DFT results

With r2SCAN+rVV10, we obtain for tetragonal RbBiRu$_{2}$O$_{6}$ (space group P4/mmm) a density of states within about 0.2 eV of the Fermi level of 0.418 states/eV per atom. Calculations on tetragonal Li$_{5}$AgO$_{2}$S (space group P4/mmm) with MACE-MPA-0 (machine-learned potential) yield a lowest optical phonon at the zone centre (negative if imaginary) of 108.5 cm⁻¹. Calculations on GaAl3PSbAs2 (space group Amm2) with HSE06@PBE yield a calculated smallest direct gap of 1.345 eV. Calculations on cubic NiAl (nickel monoaluminide) (space group P2$_{1}$3) (using the PtAl cell parameters) with GGA-PBE yield a density of states within about 0.2 eV of the Fermi level of 0.378 states/eV per atom. With GGA-PBE, we obtain for tetragonal ScAlN$_{2}$ (space group P4/mmm) ((100)-plane biaxial strain: +3%, cell clamped out of plane) (remark: doubtful) a mean electronic relative permittivity of 9.277 and a long-wavelength refractive index (mean over directions) of 3.046. Calculations on orthorhombic CsTlBrF$_{2}$ (space group Imm2) with r2SCAN+D3(BJ) yield a hole mass (harmonic mean over directions) of 1.070 m_e. With PET-OMat-S (machine-learned potential), we obtain for monoclinic Pt$_{7}$NiGeSi$_{7}$ (space group Pm) a formation energy of -0.61 eV per atom. With PBE+SOC, we obtain for orthorhombic SrCa$_{3}$Si$_{8}$ (space group C222) (remark: doubtful) a density of states within about 0.4 eV of the Fermi level of 0.276 states/eV per atom. Experiment gives unstrained FeSn2 (I4/mcm) a volume of 18.97 Å³/atom (diffraction). With CHGNet 0.3.0 (machine-learned potential), we obtain for orthorhombic FeSn$_{2}$ (iron distannide) (space group Fmmm) (+2% uniaxial deformation along [001]) a volume of 19.5 Å³ per atom. Calculations on HfZrSi2O8 (space group I-4m2) (at 20 GPa) with GGA-PBEsol yield a change in volume of -7.208 %. With SevenNet-0 (machine-learned potential), we obtain for ScTi2BiO6 (space group R3) (remark: doubtful: it relaxed to a cell whose proportions differ from the given one's by over 8%) a volume of 12.1 Å³ per atom. Calculations on tetragonal Ag$_{3}$Pd$_{3}$Sb$_{2}$ (space group I-4m2) with GGA-PBEsol yield a density of 10.74 g/cm³, a mean distance to the nearest neighbour of 2.826 Å, a lattice constant a of 3.995 Å, a lattice constant c of 17.17 Å and a mean distance from the Ag site to its 12 nearest neighbours of 2.905 Å. As measured, GaN (F-43m) has a band gap of 3.23 eV (β, 300 K, direct). Calculations on zinc blende gallium(III) nitride with HSE06 hybrid DFT yield a calculated band gap of 2.60 eV. Calculations on delta′-niobium mononitride (+1% uniaxial deformation along [0001]) with GGA-PBE (remark: without LO-TO splitting) yield a highest zone-center phonon of 628 cm⁻¹. Calculations on InGaAlP3 (space group Cm) with GGA-PBEsol yield a hole mass (harmonic mean over directions) of 0.253 m_e, a shear modulus (Hill average) of 42.56 GPa, a Young's modulus (Hill average) of 108.2 GPa, a Poisson's ratio (Hill average) of 0.271 and a Vickers hardness (empirical estimate) of 6.426 GPa. Calculations on tetragonal K$_{2}$Fe$_{2}$Zn$_{4}$O$_{7}$ (space group P4$_{2}$/mnm) with PBE+U yield a formation energy of -1.66 eV per atom. With AM05, we obtain for hexagonal LiPbSi (space group P6$_{3}$/mmc) (remark: doubtful) a density of states within about 0.2 eV of the Fermi level of 0.400 states/eV per atom. Calculations on orthorhombic MgZn$_{6}$O$_{7}$ (space group Imm2) with PBE+D3(BJ) yield a volume of 12.1 Å³ per atom. With GGA-PBE, we obtain for hexagonal ZrCrN$_{2}$ (space group P-6m2) a volume of 10.3 Å³ per atom. Calculations on rhombohedral YAlO$_{3}$ (yttrium orthoaluminate) (space group R32) with DFT-LDA yield an electron effective mass of 0.49 electron masses. In experiments on SiO2 (C2221), the volume is 15.08 Å³/atom (diffraction). Calculations on orthorhombic SiO$_{2}$ (silicon dioxide) (space group C222$_{1}$) with Vashishta (force field) yield a volume of 14.4 Å³ per atom. Calculations on a free-standing 2D crystal of WMoS$_{4}$ with HSE06@PBE yield a calculated smallest direct gap of 2.374 eV. Calculations on AlGa2SbAs2 (space group P3m1) with GGA-PBEsol (remark: doubtful) yield a shear modulus (Hill average) of 31.08 GPa, a Young's modulus (Hill average) of 80.05 GPa, an elastic constant C11 of 106.1 GPa, an elastic constant C12 of 50.51 GPa, an elastic constant C13 of 31.36 GPa and an elastic constant C33 of 126.7 GPa. With PET-OMat-S (machine-learned potential), we obtain for GeSi3 (space group Fmm2) a bulk modulus of 74 GPa.